Simulation summary

At the PET-OMat-S (machine-learned potential) level, Co2TiSnO6 (R3) shows a shear modulus (VRH average) of 59.13 GPa, an E$_{VRH}$ of 157.0 GPa, a highest zone-center phonon frequency of the computed cell of 633.0 cm⁻¹, a ΔE$_{mix}$ vs. R-3 CoTiO$_{3}$ and R-3 CoSnO$_{3}$ of 27.48 meV atom⁻¹, a ν$_{VRH}$ of 0.328 and an aggregate compressional wave velocity V$_{P}$ of 6.392 km/s.
At the r²SCAN level, the (11-20) surface of ferroelectric LiTaO3 (R3c) (10.4 Å film) shows a CBM depth below vacuum of 3.11 eV.
At the PBE+rVV10L level, the (001) surface of LuN (Fm-3m) (7.1 Å film) shows an IP of 3.36 eV.
According to optB86b-vdW, a (1 0 0)-oriented rutile-type IrO$_{2}$ surface (9.0 Å thin film) has an average DOS within approximately ±0.2 eV of the Fermi level of 0.724 states/eV per atom.
At the DFT-LDA level, a (0 1 0)-oriented ordered CdSe$_{0.4}$Te$_{0.6}$ surface (Cm, no. 8) (6.9 Å thin film) (remark: doubtful: it includes the strain energy of another functional's geometry) shows a surface energy σ of 0.37 J m⁻².
According to GGA-PBE, a neutral W vacancy in NbWSe2S2 (P3m1) (24-atom cell, from the pure elements) (remark: doubtful: it includes the strain energy of another functional's geometry) has an E$_{f}$ of 4.90 eV.
According to GGA-PBE, a (1 0 0)-oriented VWN$_{2}$ surface (Imm2, no. 44) (4.2 Å thin film) has a workfunction of 4.11 eV.
At the r²SCAN+D3(BJ) level, a two-dimensional structure of ordered ZrS$_{0.5}$Se$_{1.5}$ (Cm, no. 8) (3L) shows an avg. NN distance r$_{NN}$ of 2.625 Å, a vertical distance between the top and bottom atoms of 15.45 Å and a mean layer spacing of 6.133 Å.
In the lab, CdS (F-43m) shows a formation enthalpy of -148 kJ/mol (give or take 0.022, at 298 K, by oxide melt solution calorimetry). According to PET-OMAD-S (machine-learned potential), zinc-blende CdS (F-43m, no. 216) has a formation enthalpy of -0.63 eV atom⁻¹.
At the r²SCAN level, neutral $\mathrm{Nb_{Ta}}$ (site 2 of 2) in TiTa$_{2}$NbC$_{4}$ (R3m, no. 160) (pure-element reservoirs, 32-atom supercell) shows an E$_{f}$ of 0.14 eV.
As measured, In0.5Ga0.5P (alloy, F-43m) has a band gap of 1.9 eV (295 K). According to GGA-PBE, CuAu-ordered In$_{0.5}$Ga$_{0.5}$P has a calculated bandgap of 0.75 eV.
At the DFT-LDA level, a (0 1 0)-oriented TiSiO$_{4}$ surface (Cmmm, no. 65) (12.5 Å thin film) shows a CBM depth below vacuum of 6.91 eV.
According to PW91, a (1 0 0)-oriented Ag$_{2}$CuSn surface (P2$_{1}$/m, no. 11) (14.6 Å thin film) has a calculated bandgap of 0.00 eV.
At the MACE-MPA-0 (machine-learned potential) level, a neutral Ge-on-Si antisite (site 1 of 2) in GeSi3O8 (C2) (24-atom cell, from the pure elements) shows an E$_{f}$ of 3.60 eV.
According to GGA-PBE, inverse spinel Mg2SnO4 (Imma) has a unit cell dimension a of 6.115 Å, a length of lattice vector b of 6.290 Å and a lattice constant c of 8.689 Å.
Experimentally, La (A3 (hexagonal), P63/mmc) has a work function of 3.3 eV (thermionic emission). At the PBE+D3(BJ) level, a (0001)-oriented hexagonal close-packed La surface (9.1 Å thin film) shows a workfunction of 3.12 eV.